DFT results

Task: estimate the r2SCAN meta-GGA result for SiSn (Imm2) (-3% uniaxial strain along [001]).
Answer: a-axis lattice constant 4.269 angstrom, unit-cell parameter b 7.438 angstrom, unit-cell parameter c 7.103 angstrom, density ρ 4.323 g/cm3, mean NN distance 2.477 angstrom and shortest bond length from Si to its first coordination sphere 2.366 angstrom

Task: estimate the r2SCAN meta-GGA result for MgPt3Ag2 (No. 164).
Answer: density ρ 14.30 g/cm3, mean NN distance 2.729 angstrom, a-axis lattice constant 4.485 angstrom, unit-cell parameter c 5.501 angstrom and average Pt-site bond length (first coordination sphere) 2.885 angstrom

Task: estimate the DFT-LDA result for GaSb2BAs4 (No. 156).
Answer: mean atomic volume 23.0 Å3/atom

Q: What does MACE-MPA-0 (machine-learned potential) give for CGe4Si (No. 156)?
A: The lowest optical-branch frequency at the BZ center (negative for an imaginary mode) is 60.73 cm⁻¹.

Task: estimate the PBEsol0 result for NaGdSe2 (No. 166) (-1.6% biaxial strain in the (0001) plane).
Answer: mean atomic volume 25.0 Å3/atom

Task: estimate the DFT (PBEsol) result for InAl4P5 (I-4).
Answer: lowest optical-branch frequency at the BZ center (negative for an imaginary mode) 107.2 cm⁻¹, mean high-frequency relative permittivity 8.792 and static refractive index n(0) averaged over directions 2.965

Q: What does HSE06 hybrid DFT give for Sc3AlN4 (I4/mmm) (at 2.5 GPa)?
A: The computed band gap E_g is 1.38 eV.

Task: estimate the BEEF-vdW result for WMoS4 (P-6m2) (-3% uniaxial strain along [11-20]).
Answer: lowest optical-branch frequency at the BZ center (negative for an imaginary mode) 15.49 cm⁻¹

Task: estimate the r2SCAN meta-GGA result for CaCu2Sn2 (No. 12) (-1.5% uniaxial strain along [001], other dimensions held) (remark: without LO-TO splitting).
Answer: highest-frequency Γ mode without LO–TO splitting 226 cm⁻¹

As measured, PdO (P42/mmc) has a volume of 12.23 Å³/atom (diffraction).
Task: estimate the LAK result for tetragonal palladium oxide (No. 131).
Answer: mean atomic volume 13.2 Å3/atom

Task: estimate the DFT (PBEsol) result for ScIr2AgB2 (No. 65).
Answer: K_0 196 GPa

Task: estimate the r2SCAN meta-GGA result for Ni5Al3 (Cmmm).
Answer: maximum first-shell Ni–neighbour separation r_max 2.949 angstrom